When NaGd(SO4)2·H2O (P3221, No. 154) is calculated with r2SCAN+rVV10, the E_form is -2.04 eV per atom.
When CaGe2F6 (Pmn21) is calculated with PBE, the E_form is -2.72 eV per atom.
When Sc2IrAl (Fm-3m, No. 225) is calculated with PBE, the E_form is -0.73 eV per atom.
When Li2C2O4 (C2/m) is calculated with r2SCAN, the E_form is -1.70 eV per atom. As measured, Li2C2O4 (P21/c) has a formation enthalpy of -1.782 eV/atom (powder, 298.15 K, solution calorimetry).
We ran r2SCAN on SrSnP (P4/nmm, No. 129) and found that its E_form is -0.87 eV per atom.
When Ni3TeO6 (P-31c, No. 163) is calculated with r2SCAN+U, the E_form is -1.20 eV per atom. Experimentally, Ni3TeO6 (R3) has a formation enthalpy of -1265 kJ/mol (powder, 298 K, transpiration vapour pressure).
We ran r2SCAN+rVV10 on Cs2NaP (R3m, No. 160) and found that its E_form is -0.37 eV per atom.
When TaRe3 (Pm-3m) (no spin) is calculated with r2SCAN, the E_form is 0.08 eV per atom.
When KMo2Br7 (Fmm2) is calculated with HSE06, the E_form is -1.00 eV per atom.
We ran r2SCAN on LuThIr (Pnma, No. 62) and found that its E_form is -0.72 eV per atom.
We ran r2SCAN+D4 on PtXeF6 (P-1, No. 2) and found that its E_form is -1.12 eV per atom.
We ran r2SCAN on Pb6As2S9 (P-3, No. 147) and found that its E_form is -0.47 eV per atom.